| Formula | Symmetry | System | Functional | Remark | Result | lab value |
|---|---|---|---|---|---|---|
| D022 VNi3 | I4/mmm | - | PBEsol+DMFT at 600 K with a fixed double counting | - | magnetic ions' share of the states at the poorer edge of the gap by DMFT, taken as 0 if there is no gap or a wide band sets it 0.0 % | - |
| hexagonal Na1 Pd2 Zn3 | #191 | - | r2SCAN meta-GGA | - | volume 17.1 Å³/atom | - |
| trigonal ordered Cd2I2.5Cl0.5 | #156 | - | r2SCAN+rVV10 | - | volume 34.4 Å³/atom | - |
| MnSbO4 | P-1 | - | DFT (PBE) | - | formation energy -1.44 eV/atom | - |
| monoclinic Cr3 Mn1 Na1 S6 | #5 | - | r2SCAN meta-GGA | - | density 3.59 g/cm³; energy above competing phases 43 meV/atom; cohesive energy 4.08 eV/atom | - |
| V3Mn6AlSi2 | Immm | - | r2SCAN meta-GGA | - | largest atomic moment 3.32 μB; magnetisation 1.00 T; size of the spin polarisation at Fermi level 60 % | - |
| rhombohedral Be9 Cu8 Zr2 | #166 | - | r2SCAN meta-GGA | - | formation energy -0.20 eV/atom | - |
| tetragonal As2 Ir1 Th3 | #129 | - | r2SCAN meta-GGA | - | density 10.81 g/cm³; cohesive energy 6.50 eV/atom; states at Fermi level 0.654 per eV per atom | - |
| La4Si2Bi | I4/mmm | - | r2SCAN meta-GGA | - | calculated band gap 0.00 eV | - |
| orthorhombic Au1 Cs1 Se3 Zn2 | #17 | - | r2SCAN meta-GGA | - | density 6.09 g/cm³; energy above competing phases 78 meV/atom; cohesive energy 2.89 eV/atom | - |
| hexagonal Al3 Ni1 Ru2 U3 | #189 | - | PBEsol with Hubbard-I f levels | - | calculated gap in the Hubbard-I limit, where it is zero or a 4f level sets it 0.0 eV | - |
| rhombohedral Cd2 Lu1 O6 Ta1 | #148 | - | r2SCANh | - | volume 12.8 Å³/atom | - |
| tetragonal Cs1 In2 S4 V1 | #121 | - | DFT (PBE) | - | formation energy -0.76 eV/atom | - |
| monoclinic lithium manganese(III) oxide | #8 | - | r2SCAN meta-GGA | - | calculated band gap 1.47 eV | - |
| tetragonal Cu1 Ge2 Li1 Mg2 | #115 | - | r2SCAN meta-GGA | - | net magnetic moment 0.00 μB/atom | - |
| Mn2Cu3Ge3 | P63/mcm | - | r2SCAN meta-GGA | - | volume 15.2 Å³/atom | - |
| trigonal Co1 I6 Th1 | #163 | - | r2SCAN+U+rVV10 | - | formation energy -0.94 eV/atom | - |
| orthorhombic Cu1 Nb2 O8 Rh1 | #44 | - | r2SCAN+rVV10 | - | formation energy -2.02 eV/atom | - |
| orthorhombic Ho2 I1 Nd1 O4 | #63 | - | DFT (PBE) | 4f moments left out | net magnetic moment 0.00 μB/atom | - |
| rhombohedral Cd1 Ge1 Li2 | #166 | - | r2SCAN meta-GGA | - | volume 16.8 Å³/atom | - |
| orthorhombic O4 Ti1 V1 | #36 | - | r2SCAN+rVV10 | the magnetic order is undecided | net magnetic moment 0.17 μB/atom | - |
| monoclinic Be1 F4 Sn1 | #11 | - | rev-vdW-DF2 | - | net magnetic moment 0.00 μB/atom | - |
| cubic Au1 C1 Tm3 | #221 | - | r2SCAN meta-GGA | - | density 11.18 g/cm³; energy above competing phases 95 meV/atom; states at Fermi level 0.84 per eV per atom | - |
| monoclinic S2 Sr3 Te1 | #12 | - | HSE06 hybrid DFT | - | calculated least direct gap 3.18 eV | - |
| tetragonal BaSe·2H2O | #99 | - | r2SCAN+rVV10 | - | density 3.91 g/cm³; energy above competing phases -16 meV/atom; cohesive energy 3.91 eV/atom | - |
| Li2TcI6 | C2/m | - | r2SCAN+rVV10 | - | volume 31.7 Å³/atom | - |
| monoclinic B1 Se3 Tl1 | #9 | - | r2SCAN meta-GGA | - | volume 25.2 Å³/atom | volume = 24.00 Å³/atom (diffraction) |
| K2TlAgF6 | Fm-3m | - | r2SCAN meta-GGA | - | volume 18.1 Å³/atom | - |
| rhombohedral Au3 S3 Sb1 | #161 | - | HSE06 hybrid DFT | - | calculated band gap 2.00 eV | - |
| orthorhombic Ir1 K1 O3 | #63 | - | HSE06 hybrid DFT | - | calculated band gap 0.60 eV | - |
| rhombohedral Al4 Cd1 S1 Sb4 | #160 | - | HSE06 hybrid DFT | - | calculated band gap 1.35 eV | - |
| rhombohedral Ag1 Cu3 Ho1 Mg1 | #160 | no spin | r2SCAN meta-GGA | - | formation energy -0.20 eV/atom | - |